First-principles data

compound & space group & system & experimental value & theory & remark & volume [Å³ per atom] \\
\hline
GdLaO$_{3}$ & P3m1 & - & - & SevenNet-0 (machine-learned potential) & - & 15.6 \\
MgZnO$_{2}$ & Cm & uniaxially strained by +2% along [100] & - & GGA-PBE & - & 12.4 \\
PbFCl-type ZrOS & - & -2.4% biaxial strain parallel to (110) & unstrained ZrOS (P213): volume = 15.40 Å³/atom (diffraction) & MACE-MPA-0 (machine-learned potential) & - & 13.6 \\
SrCaRu$_{2}$O$_{6}$ & P4/mmm & under 8 GPa pressure & - & GGA-PBEsol & - & 11.3 \\
ScBN2 & P4/mmm & - & - & PET-OMAD-S (machine-learned potential) & - & 9.1 \\
open-framework Si (Si24) & - & uniaxially strained by -3.6% along [010] & unstrained Si (Fd-3m): volume = 20.02 Å³/atom (diffraction) & Tersoff (force field) & - & 21.7 \\
Ga$_{5}$AlP$_{6}$ & Cm & uniaxially strained by -3% along [010] & - & GFN1-xTB (tight binding) & - & 22.0 \\
Cd$_{2}$SeTe & P3m1 & - & - & LDA & - & 30.2 \\
In$_{4}$PSb$_{3}$ & P3m1 & - & - & vdW-DF2 & - & 37.6 \\
YbPdBi & F$\bar{4}$3m & - & - & GGA-PBE & - & 25.6 \\
SiO$_{2}$ & Cc & - & volume = 14.65 Å³/atom (diffraction) & GGA-PBE & - & 15.8 \\
Zn$_{5}$Se$_{4}$Te & I$\bar{4}$m2 & - & - & PET-MAD-S 1.6 (machine-learned potential) & - & 23.8 \\
SnWO$_{5}$ & Pmm2 & - & - & CHGNet 0.3.0 (machine-learned potential) & - & 13.2 \\
CGeSi$_{10}$ & Cm & - & - & PET-OMat-S (machine-learned potential) & - & 18.8 \\
PdPtNi2Si4 & Pm & +3% uniaxial strain along [010] & - & GGA-PBEsol & - & 13.5 \\
HfZrO$_{4}$ & P$\bar{4}$m2 & uniaxially strained by -0.5% along [001] & - & PET-OMAD-S (machine-learned potential) & - & 10.9 \\
SnGe & F$\bar{4}$3m & uniaxially strained by -0.5% along [111] & - & GFN1-xTB (tight binding) & - & 28.2 \\
rutile TiO$_{2}$ & P4$_{2}$/mnm & +2.4% biaxial strain parallel to (110) & unstrained TiO2 (P42/mnm): volume = 10.41 Å³/atom (diffraction) & GGA-PBE & - & 11.1 \\
ZrNbN$_{2}$ & P$\bar{6}$m2 & -3% biaxial strain parallel to (0001) & - & SevenNet-l3i5 (machine-learned potential) & - & 11.0 \\
RuCo & P3m1 & - & - & MACE-MPA-0 (machine-learned potential) & - & 12.6 \\
InTaN2O & C2/m & - & - & MACE-MPA-0 (machine-learned potential) & - & 12.4 \\
CSi9 & I-4 & - & - & PET-MAD-S 1.6 (machine-learned potential) & - & 17.7 \\
In$_{2}$Al$_{2}$AsSb$_{3}$ & Imm2 & under 1 GPa pressure & - & PET-OMat-S (machine-learned potential) & - & 25.5 \\
Hf$_{2}$Ta & P3m1 & - & - & PET-MAD-S 1.6 (machine-learned potential) & - & 20.5 \\
AlB5N3P3 & Amm2 & - & - & r2SCAN+D3(BJ) & - & 14.6 \\
GeSi5 & Pmma & -1.6% uniaxial strain along [010] & - & GGA-PBE & - & 20.7 \\
Ba$_{2}$NbTiO$_{6}$ & P4/mmm & - & - & GGA-PBEsol & - & 13.0 \\
CoCu$_{2}$Sn & P$\bar{6}$m2 & - & - & LDA & not the ground state & 14.8 \\
MgZrO3 & R-3 & at 3 GPa & - & PET-OMat-S (machine-learned potential) & - & 11.6 \\
GeSiO$_{4}$ & Pmn2$_{1}$ & +2.4% biaxial strain parallel to (001) & - & GGA-PBEsol & - & 8.9 \\
rock-salt GeSe & - & - & GeSe (Pnma): volume = 22.57 Å³/atom (diffraction) & revPBE & - & 23.3 \\
Ti2V2GeSi & P4mm & - & - & r²SCAN & - & 14.7 \\